DFT results

monoclinic BaCO3 (P21/m) | PBEsol (remark: without LO-TO splitting) | highest-frequency Γ mode without LO–TO splitting: 1428 cm^-1 [observed: BaCO3 (Pnma): highest zone-centre phonon 1520 cm⁻¹ (unpolarised Raman)]
monoclinic magnesium metasilicate (C2/m, no. 12) | rigid-ion Morse (force field) (remark: without LO-TO splitting) | highest-frequency Γ mode without LO–TO splitting: 924 cm^-1 [observed: MgSiO3 (R-3): highest zone-centre phonon 802 cm⁻¹ (powder, 293 K, Raman spectroscopy)]
rhombohedral Sr6Ca2N4Se (R3m, no. 160), under biaxial strain of +1.6% in the (0001) plane | PBEsol (remark: without LO-TO splitting) | highest-frequency Γ mode without LO–TO splitting: 416 cm^-1
monoclinic aluminum sulfide (C2/m, no. 12), under biaxial strain of -2% in the (001) plane | rVV10 (remark: without LO-TO splitting) | highest-frequency Γ mode without LO–TO splitting: 537 cm^-1
monoclinic Ba2CuNiO4 (C2/m, no. 12), under biaxial strain of -3% in the (001) plane | r2SCAN (remark: without LO-TO splitting) | highest-frequency Γ mode without LO–TO splitting: 590 cm^-1
rhombohedral Ga5AlP2As4 (R3, no. 146), uniaxially strained by +3.6% along [1-100], zero transverse strain | SevenNet-0 (machine-learned potential) (remark: without LO-TO splitting) | highest-frequency Γ mode without LO–TO splitting: 354 cm^-1
rutile tin dioxide (P42/mnm, no. 136), under +2.4% shear between [001] and [110] | PET-MAD-S 1.6+D3(BJ) (machine-learned potential) (remark: without LO-TO splitting) | highest-frequency Γ mode without LO–TO splitting: 768 cm^-1 [observed: unstrained SnO2 (rutile, P42/mnm): highest zone-centre phonon 782 cm⁻¹ (single crystal, B2g)]
tetragonal HfPt2Ag (I4/mmm, no. 139) | HSEsol (remark: without LO-TO splitting) | highest-frequency Γ mode without LO–TO splitting: 181 cm^-1
HfZrTi2Ni4Ge4 (Pm), +1.12% shear strain between [010] and [001] | r2SCAN (remark: without LO-TO splitting) | highest-frequency Γ mode without LO–TO splitting: 293 cm^-1
tetragonal Pb2SSe (I41/amd, no. 141), external pressure of 2 GPa | LDA (remark: without LO-TO splitting) | highest-frequency Γ mode without LO–TO splitting: 202 cm^-1
CuAu-ordered copper indium sulfide, under biaxial strain of +2% in the (100) plane | MACE-MPA-0 (machine-learned potential) (remark: without LO-TO splitting) | highest-frequency Γ mode without LO–TO splitting: 275 cm^-1 [observed: unstrained CuInS2 (I-42d): highest zone-centre phonon 328 cm⁻¹ (infrared spectroscopy)]
monoclinic Ta4NbW (C2/m, no. 12), under biaxial strain of -1.6% in the (010) plane | r2SCAN (remark: without LO-TO splitting) | highest-frequency Γ mode without LO–TO splitting: 216 cm^-1
trigonal TlCdRhI6 (P312, no. 149) | PBEsol (remark: without LO-TO splitting) | highest-frequency Γ mode without LO–TO splitting: 206 cm^-1
tetragonal Y2SbO2 (I4/mmm, no. 139), lattice fixed to that of Y2BiO2 | r2SCAN (remark: without LO-TO splitting) | highest-frequency Γ mode without LO–TO splitting: 533 cm^-1
rhombohedral BaAgCl6 (R-3m, no. 166) | PBEsol (remark: without LO-TO splitting) | highest-frequency Γ mode without LO–TO splitting: 257 cm^-1
orthorhombic SnHfSi2O8 (Cmm2, no. 35) | r2SCAN (remark: without LO-TO splitting) | highest-frequency Γ mode without LO–TO splitting: 885 cm^-1